Computed values

HSE06 run on ScMnCo2C (space group P4/mmm) finished: theoretical band gap = 0.00 eV
HSE06 run on Rb2PdF6 (space group Fm-3m), (111) surface, 19.8 Å film finished: theoretical band gap = 4.74 eV
HSE12 run on AlGeO3 (space group P-31m) finished: theoretical band gap = 5.56 eV
B3LYP run on orthorhombic Lu2S2Te (space group Immm, no. 71) finished: theoretical band gap = 2.86 eV
r2SCAN run on tetragonal U2Ni2Sn (space group P4/mbm, no. 127), (100) slab, 6.7 Å slab finished: theoretical band gap = 0.00 eV [experiment: bulk U2Ni2Sn (P4/mbm): band gap = 0 eV (a metal, no gap)]
r2SCAN+SOC run on trigonal Th2N2Se (space group P-3m1, no. 164), (11-20) slab, 6.0 Å slab finished: theoretical band gap = 1.64 eV
HSE06 run on monoclinic KTlO (space group C2/m, no. 12), (010) slab, 7.2 Å slab finished: theoretical band gap = 2.05 eV
HSE06 run on rhombohedral Fr3Ag3Sb2 (space group R-3m, no. 166) finished: theoretical band gap = 1.81 eV
HSE06 run on orthorhombic Au2GeSb (space group Pmmn, no. 59), (001) slab, 14.8 Å slab finished: theoretical band gap = 0.00 eV
HSE06 run on silicon disulfide, (010) film, around 12 Å in thickness finished: theoretical band gap = 3.65 eV
HSE06 run on CoCu (space group R-3m), (10-11) surface, 8.5 Å film finished: theoretical band gap = 0.00 eV
r2SCAN run on Fe2CoPt (space group I-4m2) finished: theoretical band gap = 0.00 eV
v2-sregTM run on tetragonal TiWN (space group I4_1md, no. 109) finished: theoretical band gap = 0.00 eV
HSE06 run on orthorhombic Ti3Pt2PdZn2Al (space group Amm2, no. 38), (010) slab, 6.4 Å slab finished: theoretical band gap = 0.00 eV
LDA run on monoclinic Sc10Sb3As5Se2 (space group Pm, no. 6) finished: theoretical band gap = 0.00 eV
DD-r2SCANH+SOC run on triclinic PbBiAsO5 (space group P-1, no. 2) finished: theoretical band gap = 5.02 eV
PBEsol run on tetragonal MgLaPt (space group P4/nmm, no. 129), (100) slab, 6.3 Å slab finished: theoretical band gap = 0.00 eV
MS-PBEl run on rhombohedral Nb2CSb (space group R-3m, no. 166), (11-20) slab, 6.5 Å slab finished: theoretical band gap = 0.00 eV
LDA run on tetragonal Y6Pd4MgGa (space group I4/mmm, no. 139) finished: theoretical band gap = 0.00 eV
TASK run on Sr2SnO2S2 (space group C2/m), (010) surface, 9.5 Å film finished: theoretical band gap = 3.06 eV
HSE06 run on tetragonal WMoGe4 (space group P4/mmm, no. 123), (110) slab, 7.0 Å slab finished: theoretical band gap = 0.00 eV
PBEsol run on magnesium acetylide, (110) film, around 14 Å in thickness finished: theoretical band gap = 2.15 eV
HSE06 run on tetragonal Nb5Ga3 (space group I4/mcm, no. 140), (101) slab, 4.5 Å slab finished: theoretical band gap = 0.00 eV [experiment: bulk Nb5Ga3 (tetragonal, I4/mcm): band gap = 0 eV (a metal, no gap)]
HSE06@PBE run on monoclinic barium disulfide (space group C2/c, no. 15), (010) slab, 9.4 Å slab finished: theoretical band gap = 2.87 eV [experiment: BaS2 (C2/c): band gap = 2.72 eV (nanostructure, diffuse reflectance)]
v2-sregTM run on RhPdAs, (100) film, ~8 Å thick, indexed on the ordered crystal's axes, outermost Rh replaced by Ir finished: theoretical band gap = 0.00 eV
optB86b-vdW run on rhombohedral Ge2STe (space group R3m, no. 160) finished: theoretical band gap = 0.37 eV
HSE06 run on hexagonal CaAu3Zn3 (space group P6_3/m, no. 176), (0001) slab, 4.2 Å slab (remark: doubtful) finished: theoretical band gap = 0.38 eV
r2SCAN run on cubic Rh3Sn (space group Pm-3m, no. 221), (111) slab, 11.3 Å slab finished: theoretical band gap = 0.00 eV
LDA run on hexagonal Ti2NiAl3 (space group P6_3/mmc, no. 194), (10-10) slab, 8.8 Å slab finished: theoretical band gap = 0.00 eV
HSE06 run on tetragonal AgSn5Sb4 (space group I4/mmm, no. 139), (100) slab, 12.0 Å slab finished: theoretical band gap = 0.00 eV
HSE06 run on Y2ScAu2 (space group P4/mbm) finished: theoretical band gap = 0.00 eV
PBEsol run on rhombohedral InGa4PAs4 (space group R3m, no. 160) (remark: doubtful: the gap is so narrow that the bands may be crossed or inverted) finished: theoretical band gap = 0.06 eV